Bi$_3$SbSeTe$_5$ (010) (space group Cm), slab thickness = 6.5 Å by PBE (remark: doubtful: the cell's symmetry or starting geometry may have kept it from a lower structure) -> theoretical energy band gap 0.88 eV
Mg3ZnSe4 (space group P-43m) by PBE -> mean electronic dielectric constant ε$_∞$ 5.199, polarization-averaged long-wavelength refractive index 2.280, optical birefringence (extraordinary minus ordinary) 0.000
S$_6$Sn$_2$Zr (space group C2/m), atomically thin sheet, 2 monolayers by LDA -> VBM depth below vacuum 6.76 eV
Al3P2As (space group C222) by PBEsol -> lattice parameter a 5.544 Å, b 16.60 Å, c lattice constant 5.544 Å
Li4CuFeCl8 (space group C2/m), Zn substituting for Li (site 2 of 2), 1 in 8 by PBE -> ΔE$_{sub}$ 1.70 eV
ordered NiGe$_{0.5}$Si$_{0.5}$ (100) (space group Pmn2$_1$), slab thickness = 5.1 Å by optB88-vdW (remark: doubtful: it includes the strain energy of another functional's geometry) -> surface energy σ 1.77 J m-2
FeNbO$_4$ (iron(III) niobate) (space group Cmmm) by MACE-MPA-0 (machine-learned potential) (remark: not the ground state) -> bulk modulus K 197 GPa
InAl2BP4 (space group P3m1) by HSE06 -> theoretical largest energy gap near the Fermi level 0.746 eV, theoretical E$_{gap}$ (HOMO-LUMO) 0.746 eV
ordered Hf$_{0.25}$Zr$_{0.75}$O$_2$ (space group Amm2), V$_\text{O}^{0}$ (site 3 of 6), periodic cell with 24 atoms by r2SCAN -> theoretical largest energy gap near the Fermi level 3.036 eV, theoretical E$_{gap}$ (HOMO-LUMO) 1.352 eV
SnGe2SSe2 (space group P3m1), Bi substituting for S, 1 in 4 by PBEsol -> theoretical E$_{gap}$ (HOMO-LUMO) 0.000 eV
Ni$_3$S$_2$ (nickel subsulfide), (10-11)-oriented slab, thickness ≈ 12 Å by revPBE -> WF 4.50 eV
Zn2Ga3AlO8 (space group R-3m), neutral Zn vacancy, 28-atom cell by PBEsol+D3(BJ) -> net spin magnetisation per cell 2 μB, largest single-site spin moment (m$_{max}$) 0.484 μB
B2 TiRu (space group Pm-3m) by PBEsol (remark: doubtful: it includes the strain energy of another functional's geometry) -> E$_{form}$ -0.74 eV per atom [measured: formation enthalpy = -154 kJ/mol, or -0.7981 eV/atom (calorimetry)]
TiSi (space group Cmmm), (100) surface, 9.1 Å film by MACE-MPA-0 (machine-learned potential) -> surface energy σ 1.80 J m-2
AuCu$_4$Y (space group F-43m), V$_\text{Y}^{0}$, periodic cell with 24 atoms by PBE -> density of electronic states g(E) within roughly 0.4 eV on either side of the Fermi level 0.468 states/eV per atom
HfVSe4 (space group P2/m), sheet, 1 layer by PBE -> total magnetic moment per atom 0.19 Bohr magnetons per atom
Hf$_3$Sc (space group P6$_3$/mmc), Y$_\text{Sc}$, 1-in-6 replacement by PBE -> density of electronic states g(E) within roughly 0.4 eV on either side of the Fermi level 0.928 states/eV per atom
CHfN$_2$Ti$_2$ (010) (space group Imm2), slab thickness = 4.3 Å by PBEsol -> mean nearest-neighbour distance 2.088 Å, separation of the film's two opposite outermost atomic planes 2.349 Å, shortest nearest-neighbor distance 2.061 Å
δ-titanium nitride, C$_\text{N}$, 1-in-16 replacement by PBEsol -> ΔE$_{sub}$ 1.89 eV
alpha-tin monoxide (space group P4/nmm), atomically thin sheet, 4 monolayers by PBE+D3(BJ) -> electron affinity 3.92 eV [measured: SnO (P4/nmm): electron affinity = 3.8 eV (printed film about 4 nm thick, UPS)]
Co$_2$Ga$_3$Hf$_3$Zn (space group P-6) by PET-OMat-S (machine-learned potential) -> mean atomic volume 15.9 Å³ per atom
rutile titanium dioxide (001), slab thickness = 4.5 Å by PBE -> VBM depth below vacuum 5.43 eV [measured: ionisation energy = 7.36 eV (single crystal, (001) face, photoelectron spectroscopy)]
Cs$_2$SnI$_6$ (cesium tin(IV) iodide) (space group Fm-3m), (111) slab, slab thickness = 7.0 Å by LDA -> VBM depth below vacuum 5.86 eV [measured: Cs2SnI6 (Fm-3m): ionisation energy = 5.94 eV (powder, 300 K, UPS)]
B4 magnesium oxide (11-20), slab thickness = 6.6 Å by vdW-DF-C09 (remark: doubtful: it includes the strain energy of another functional's geometry) -> surface energy σ 1.71 J m-2 [measured: MgO (Fm-3m): mean surface energy = 1.15 J/m² (surface enthalpy, heat of solution)]